DFT results

Compound & Symmetry & System & Theory & V/N [A^3/atom] & observed \\
\hline
BaSrScOsO6 & F-43m & - & r2SCAN & 13.2 & - \\
NbScO$_{4}$ & P4/nbm & - & r2SCAN+U & 10.8 & - \\
GaNi$_{2}$Sc$_{2}$ & Immm & - & r2SCAN & 15.8 & - \\
Rb6Ni5Mn6O23 & P1 & - & r2SCAN+U & 13.4 & - \\
Ca2CrSbO6 & P21/c & - & PBE & 11.8 & - \\
TiCoO$_{3}$ & R-3 & - & r2SCAN+U & 10.3 & volume 10.27 Å³/atom (diffraction) \\
Yb$_{2}$CCl$_{2}$ & P-3m1 & - & r2SCAN & 21.6 & - \\
NbSi$_{2}$CN$_{3}$ & P3m1 & - & r2SCAN+rVV10 & 10.8 & - \\
MgBa$_{2}$Sb$_{2}$ & Ibam & - & PBE & 38.2 & - \\
NaGa2H7 & P21/c & - & r2SCAN & 15.7 & - \\
HoTa4C5 & No. 166 & - & PBE & 11.9 & - \\
Co$_{5}$Li & P-62m & - & r2SCAN & 10.7 & - \\
Zn$_{2}$Eu$_{2}$Sb$_{2}$O & P-4m2 & - & PBE & 23.2 & - \\
Ta$_{2}$BaTl$_{2}$O$_{7}$ & I4/mmm & - & r2SCAN+rVV10 & 15.2 & - \\
LaTa2O6 & Pmma & - & r2SCAN & 13.9 & - \\
Ba2Fe2O5 & I4/mmm & - & r2SCAN+U & 14.6 & - \\
SnRbF$_{3}$ & R3m & - & r2SCAN+rVV10 & 20.6 & SnRbF3 (P21/c): volume 20.64 Å³/atom (296 K, diffraction) \\
Pb$_{3}$Tl$_{2}$Se$_{4}$ & C2/m & - & r2SCAN+rVV10 & 30.9 & - \\
CrMnTlTe$_{2}$ & I-4m2 & - & r2SCAN & 28.3 & - \\
VLi$_{4}$O$_{4}$Cl & P2$_{1}$ & - & r2SCAN & 11.8 & - \\
layered antiperovskite Li7O2Br3 & I4/mmm & - & PBE & 15.2 & volume 14.66 Å³/atom (diffraction) \\
MnSrO$_{2}$ & Pnma & - & r2SCAN+U & 13.8 & - \\
InSb & Pa-3 & - & r2SCAN+rVV10 & 31.5 & InSb (F-43m): volume 33.98 Å³/atom (diffraction) \\
MnAs & Fm-3m & - & r2SCAN & 17.9 & MnAs (Pnma): volume 16.73 Å³/atom (diffraction) \\
MgV7H8 & Fm-3m & - & PBE & 7.9 & - \\
Ba(OH)$_{2}$·H$_{2}$O & Cm & - & r2SCAN+rVV10 & 10.6 & - \\
PtIF & Pc & - & r2SCAN+rVV10 & 20.9 & - \\
WVNaCl$_{6}$ & P312 & - & r2SCAN+U & 26.1 & - \\
LTT NiPr$_{2}$O$_{4}$ & - & - & r2SCAN+U & 13.4 & volume 13.10 Å³/atom (diffraction) \\
Zn$_{2}$Zr$_{7}$Te$_{2}$ & Imm2 & no spin & r2SCAN & 22.1 & - \\
Ta$_{2}$Hf$_{3}$Mn$_{2}$O$_{13}$ & Cm & - & PBE & 13.9 & - \\
PdCsF$_{3}$ & Pm-3m & - & r2SCAN & 16.7 & - \\